antiperovskite Ca<sub>3</sub>SbN; r2SCAN, of the electrons alone, at long wavelengths; refractive index 2.938; birefringence 0.000
lithium cesium molybdate (CsLiMoO<sub>4</sub>) (I-4); r2SCAN+rVV10; formation energy -2.34 eV atom⁻¹
RbBaBr<sub>3</sub> (R3c); r2SCAN+rVV10; maximum thickness-mode coupling k_t² for longitudinal bulk acoustic waves 0.2 %; maximum longitudinal piezoelectric constant e<sub>33</sub> 0.04 C m⁻²; largest transverse piezoelectric stress coefficient e<sub>31</sub>,f of a film clamped in plane 0.09 C m⁻²; maximum energy harvesting figure of merit e<sub>31</sub>,f²/ε 0.2 GPa; hydrostatic piezoelectric strain constant 3.2 pC/N; algebraically smallest principal piezoelectric strain constant under a polar-axis field -3.9 pC/N
K<sub>2</sub>SeS<sub>4</sub> (C2/m); r2SCAN+rVV10; magnetic moment 0.00 μB per atom
Sc<sub>4</sub>AgC<sub>2</sub>I (P-6m2); GGA-PBEsol; formation energy -0.61 eV atom⁻¹
LuCuTeSe (P3m1); r²SCAN; formation energy -1.16 eV atom⁻¹
Y<sub>2</sub>Se<sub>3</sub>Br (C2/m); rev-vdW-DF2; formation energy -1.77 eV atom⁻¹
barium hydride iodide (BaHI) (P4/nmm); r2SCAN+rVV10; pressure derivative of the average refractive index (dn/dP) 25.46 10⁻³ per GPa; largest stress-optical coefficient 9.66 per TPa; largest longitudinal-mode acousto-optic figure of merit 34.23 10⁻¹⁵ s³/kg; maximum Brillouin figure of merit n⁷p²/(ρv) 340 10⁻⁹ m² s/kg
YZr<sub>3</sub>N<sub>4</sub> (Pm-3m); r²SCAN; ρ 6.90 g cm⁻³; cohesive energy 6.96 eV atom⁻¹; Fermi-level density of states 0.28 per eV per atom
scandium borate (ScBO<sub>3</sub>) (Cmc2<sub>1</sub>); r²SCAN; formation energy -3.19 eV atom⁻¹
Li<sub>2</sub>ZnSi (P6<sub>3</sub>/mmc); r2SCAN+rVV10; formation energy -0.31 eV atom⁻¹
Ag<sub>2</sub>I<sub>3</sub>Br<sub>4</sub> (R-3m); r2SCAN, for the best-conducting or the mean polarisation; lowest plasmon energy for the most conductive or the average polarisation 1.14 eV
beta-bismuth monoiodide (C2/m); r2SCAN with spin-orbit coupling; r2SCAN+SOC band gap 0.00 eV; vs measured: band gap 0.09 eV (ARPES)
RbMgAlF<sub>6</sub> (Imma); r²SCAN; volume per atom 13.7 Å³/atom
cubic potassium hexabromotellurate; the Bethe-Salpeter equation (on r2SCAN's bands); BSE binding energy of the lowest singlet exciton 0.389 eV; energy separation from S<sub>1</sub> to the first bright excitonic state 0.000 meV; total oscillator strength of the lowest bright exciton 1.25 per nm³; E(S<sub>1</sub>) − E(T<sub>1</sub>) 771.7 meV
Cu<sub>2</sub>ZnS<sub>3</sub> (P6<sub>3</sub>/mmc); r²SCAN; maximum phonon frequency ω<sub>max</sub> at the Gamma point (no NAC) 374 cm-1
In2SeS (C2/c); r2SCAN+rVV10; calculated direct band gap 1.52 eV
CsK<sub>2</sub>InP<sub>2</sub> (Ibam); HSE; calculated direct band gap 1.40 eV
spinel HgAl<sub>2</sub>Se<sub>4</sub>; DD-r2SCANH with spin-orbit coupling; DD-r2SCANH minimum direct gap minus fundamental gap 0.00 eV
Li<sub>4</sub>Zn<sub>7</sub>Ge<sub>3</sub>P<sub>10</sub> (C2); r2SCAN+rVV10; calculated energy gap 1.15 eV
sodium yttrium orthosilicate (NaYSiO<sub>4</sub>) (Pnma); r²SCAN; volume per atom 13.1 Å³/atom; vs measured: NaYSiO4 (Pna21): volume 13.04 Å³/atom (diffraction)
Ba2Al2GeSi (P-6m2); PBEsol with the coupling to phonons; electronic specific heat coefficient γ 13.30 mJ/(mol K²)
KSb3O4Br2 (Amm2); r²SCAN; formation energy -1.40 eV atom⁻¹
BaPb<sub>2</sub>AuO<sub>6</sub> (Cmmm), wavelength: 633, thickness: 200; PBEsol, for the best-conducting or the mean polarisation; lowest plasmon energy for the most conductive or the average polarisation 1.15 eV; threshold energy for interband transitions to give ε″ = 1 (most conductive or averaged polarisation) 0.33 eV
strontium tetraborate (SrB<sub>4</sub>O<sub>7</sub>) (Pmn2<sub>1</sub>); DD-r2SCANH with spin-orbit coupling; DD-r2SCANH minimum direct gap minus fundamental gap 0.36 eV
Cs<sub>2</sub>LiAlCl<sub>6</sub> (Fm-3m); DFT-LDA; attenuation length at a wavelength of 30.4 nm from time-dependent DFT 170.2 nm; attenuation length at a wavelength of 58.4 nm from time-dependent DFT 9.5 nm; 30.4 nm reflectivity calculated with time-dependent DFT 0.43 %; 58.4 nm reflectivity calculated with time-dependent DFT 14.8 %; ratio of the absorption depth at 30.4 nm to that at 58.4 nm 18.0
molybdite (molybdic oxide); r2SCAN+rVV10; calculated direct band gap 3.20 eV; vs measured: MoO3 (orthorhombic alpha-MoO3, Pnma): smallest direct gap 3.2 eV (nanostructure, diffuse reflectance spectroscopy)
ordered SClI (C2/c); rev-vdW-DF2; formation energy -0.14 eV atom⁻¹
LiSbS2 (I41/amd); GGA-PBEsol; volume per atom 19.7 Å³/atom
NaHTeO<sub>3</sub> (P-1); HSE; magnetic moment 0.00 μB per atom
ordered BaSe<sub>0.5</sub>S<sub>1.5</sub> (P1); G0W0 with spin-orbit coupling; calculated energy gap 2.84 eV
germanium diarsenide (GeAs<sub>2</sub>) (Pnma); DD-RSH-CAM with spin-orbit coupling; calculated lowest direct band-to-band transition energy minus band gap in DD-RSH-CAM 0.32 eV